DFT results

Within DFT-r2SCAN, Zr2NiSn in P21/m, no. 11 is found to have a cell volume per atom of 20 Å3/atom.
Within DFT-r2SCAN, Zn4S3O in P63mc, no. 186 is found to have a cell volume per atom of 17 Å3/atom.
Within GFN1-xTB (tight binding), CuAu-ordered GaAs0.5P0.5 in P-4m2, no. 115 is found to have a cell volume per atom of 23 Å3/atom.
Within PET-OMat-S (machine-learned potential), ScCo2Sn in Fm-3m, no. 225 (+1.5% biaxial strain in the (001) plane) is found to have a cell volume per atom of 15 Å3/atom. When unstrained ScCo2Sn (Fm-3m) is measured, the volume is 14.81 Å³/atom (diffraction).
YZrZn2 in P4/mmm, no. 123 was studied in DFT-HSE06, where its cell volume per atom equals 21 Å3/atom.
Ba3GeS4O in R3m, no. 160 was studied in DFT-PBEsol, where its cell volume per atom equals 28 Å3/atom.
Within DFT (LDA), FeSi (iron monosilicide) in Pm-3m, no. 221 is found to have a cell volume per atom of 10 Å3/atom.
Within MS0, Nb3Mo2WB6 in C2, no. 5 is found to have a cell volume per atom of 11 Å3/atom.
ordered RhAsSe0.25S0.75 in Cm, no. 8 was studied in MACE-MPA-0+D3(BJ) (machine-learned potential), where its cell volume per atom equals 17 Å3/atom.
ordered In0.75Al0.25Sb0.25As0.75 in Pm, no. 6 was studied in DFT-r2SCAN, where its cell volume per atom equals 29 Å3/atom.
Within DFT-PBEsol, CaMgTe2 in Cmcm, no. 63 is found to have a cell volume per atom of 31 Å3/atom.
LiC2N2Br in C2/m, no. 12 was studied in PET-MAD-S 1.6 (machine-learned potential), where its cell volume per atom equals 18 Å3/atom.
MnAl (manganese aluminum) in Pm-3m, no. 221 (-0.8% biaxial strain in the (110) plane) was studied in DFT-r2SCAN, where its cell volume per atom equals 14 Å3/atom.
Within DFT-PBEsol, Sc6LiCd2Ga3 in Immm, no. 71 is found to have a cell volume per atom of 19 Å3/atom.
AuPS2 in Cm (+2.4% uniaxial strain along [001]) was studied in r²SCAN+D4, where its cell volume per atom equals 22 Å3/atom.
Zr4CdGa in I422 (-1% uniaxial strain along [110]) was studied in MACE-MPA-0 (machine-learned potential), where its cell volume per atom equals 22 Å3/atom.
Al2Ga3P3Se3 in Pm was studied in DFT-HSE06, where its cell volume per atom equals 23 Å3/atom.
B2NP in P-4m2, no. 115 was studied in vdW-DF3-opt2, where its cell volume per atom equals 9 Å3/atom.
Ti2CuPd5 in I4/mmm, no. 139 (-3.6% biaxial strain in the (001) plane) was studied in HSEsol, where its cell volume per atom equals 14 Å3/atom.
ScAlN2 in Cmmm was studied in PET-OMat-S+D3(BJ) (machine-learned potential), where its cell volume per atom equals 13 Å3/atom.
SrZnO2 (strontium zinc oxide) in R-3m, no. 166 (+2% biaxial strain in the (10-10) plane) was studied in SevenNet-0 (machine-learned potential), where its cell volume per atom equals 20 Å3/atom. As measured, unstrained SrZnO2 (Pnma) has a volume of 13.90 Å³/atom (diffraction).
Within SevenNet-0 (machine-learned potential), SrSi4O9 in P-6c2, no. 188 is found to have a cell volume per atom of 12 Å3/atom.
Ni2CuSn in I-4m2, no. 119 was studied in DFT-r2SCAN, where its cell volume per atom equals 13 Å3/atom. When Ni2CuSn (Fm-3m) is measured, the volume is 13.05 Å³/atom (diffraction).
NbTe2Br2 in P-1 (+1.5% biaxial strain in the (001) plane) was studied in PET-OMat-S+D3(BJ) (machine-learned potential), where its cell volume per atom equals 29 Å3/atom.
NbSi5C6 in P3m1, no. 156 was studied in PET-OMat-S (machine-learned potential), where its cell volume per atom equals 11 Å3/atom.
KLi2Sb in R-3m was studied in HSE12, where its cell volume per atom equals 28 Å3/atom.
Within r²SCAN+D3(BJ), Ac2SeSBr2 in P-4m2 (+0.5% biaxial strain in the (001) plane) is found to have a cell volume per atom of 33 Å3/atom.
Ag2FeInO4 in C2/m, no. 12 was studied in DFT-PBEsol, where its cell volume per atom equals 13 Å3/atom.
Within PET-OMat-S (machine-learned potential), NiIn4 in Pm-3m, no. 221 is found to have a cell volume per atom of 25 Å3/atom.
Within DFT-HSE06, CaAu3B in P4mm, no. 99 is found to have a cell volume per atom of 18 Å3/atom.
ordered TaW0.5Mo0.5P2 in P-6m2, no. 187 was studied in SevenNet-l3i5 (machine-learned potential), where its cell volume per atom equals 15 Å3/atom.
LaY2In3 in P4/mmm, no. 123 was studied in vdW-DF3-opt1, where its cell volume per atom equals 27 Å3/atom.